Computed values

We ran r2SCAN-L on TiRh$_{5}$ (Cmmm) and found that its formation energy is -0.40 eV/atom. We ran SCAN on BeHf (Cmcm) and found that its theoretical band gap is 0.00 eV. When Sr2AsCl (R-3m) is calculated with optB88-vdW, the theoretical band gap is 1.28 eV. When wulfenite (lead molybdate) (I4$_{1}$/a) (at 6 GPa) is calculated with r2SCAN, the change in volume is -6.660 %. We ran LDA on Ti$_{2}$NiAu (P4mm) (-1.2% biaxial strain in the (100) plane) and found that its density of states within about 0.2 eV of the Fermi level is 0.730 states/eV per atom, its mean Fermi velocity is 2.990 10⁵ m/s, its energy relative to the unstrained cell is 2.450 meV/atom and its mean in-plane stress, positive in tension is -2.385 GPa. We ran PBEsol on Ta$_{3}$Ru (Fm$\bar{3}$m) and found that its volume is 16.3 Å³/atom. We ran vdW-DF3-opt2 on Ca$_{2}$MgSe$_{3}$ (P$\bar{3}$m1) (remark: without LO-TO splitting) and found that its highest zone-center phonon is 285 cm-1. We ran HSE06 on SrZn$_{2}$ (Cmmm) and found that its theoretical band gap is 0.00 eV. We ran PET-OMat-S (machine-learned potential) on TaRhPb (F$\bar{4}$3m) and found that its longitudinal speed of sound in a polycrystal is 4.088 km/s, its transverse speed of sound in a polycrystal is 1.869 km/s and its elastic Debye temperature is 228.4 K. When Mg$_{5}$S$_{4}$Te (I$\bar{4}$m2) is calculated with SG4 (remark: without LO-TO splitting), the highest zone-center phonon is 380 cm-1. When La$_{2}$NiInC (P4/mmm) is calculated with HISS, the lowest optical phonon at the zone centre (negative if imaginary) is 54.34 cm⁻¹. We ran PBEsol on Cu$_{6}$SnWSe$_{4}$S$_{4}$ (Imm2) (+2.4% biaxial strain in the (010) plane, other dimensions held) and found that its energy relative to the unstrained cell is 9.771 meV/atom and its mean in-plane stress, positive in tension is 3.018 GPa. We ran r2SCAN+D3(BJ) on PoSe2 (C2/m) (remark: doubtful) and found that its electron effective mass is 0.18 m_e. We ran HSE06 on titanium dioxide(B) (C2/m) and found that its theoretical band gap is 4.38 eV. In experiments on it, the band gap is 3.0 eV (TiO2 (B), n-type). When SnWS$_{4}$ (Cm) is calculated with HSE06 (remark: doubtful: it includes the strain energy of another functional's geometry), the formation energy is -0.27 eV/atom. When Fe$_{2}$BiNbO$_{6}$ (R3) is calculated with r2SCAN (remark: doubtful: it includes the strain energy of another functional's geometry), the formation energy is -1.79 eV/atom. When α-magnesium sesquicarbide (-1.2% biaxial strain in the (001) plane) is calculated with BEEF-vdW, the energy relative to the unstrained cell is 2.391 meV/atom and the mean in-plane stress, positive in tension is -2.431 GPa. When trigonal Ag2YLiP2 (P-3m1, #164) is calculated with PBEsol, the formation energy is -0.70 eV/atom. When Ru$_{2}$PtAg (Pmmm) is calculated with optB88-vdW, the theoretical band gap is 0.00 eV. We ran GFN1-xTB (tight binding) on GeSi5C2 (Amm2) (at 4.5 GPa) and found that its density of states within about 0.2 eV of the Fermi level is 0.151 states/eV per atom. We ran r2SCAN+SOC on TiTaSb (I4/mmm) and found that its formation energy is -0.39 eV/atom. We ran PBEsol+SOC on HfTiLi$_{2}$ (P4mm) (remark: doubtful: it includes the strain energy of another functional's geometry) and found that its formation energy is 0.13 eV/atom. When lanthanum oxybromide (LaOBr) (P4/nmm) (at 1.5 GPa) is calculated with HSE06, the volume is 21.1 Å³/atom. As measured, LaOBr (P4/nmm) at ambient pressure has a volume of 21.07 Å³/atom (diffraction). When IrNiGe (P4/nmm) is calculated with HSE06, the volume is 13.0 Å³/atom.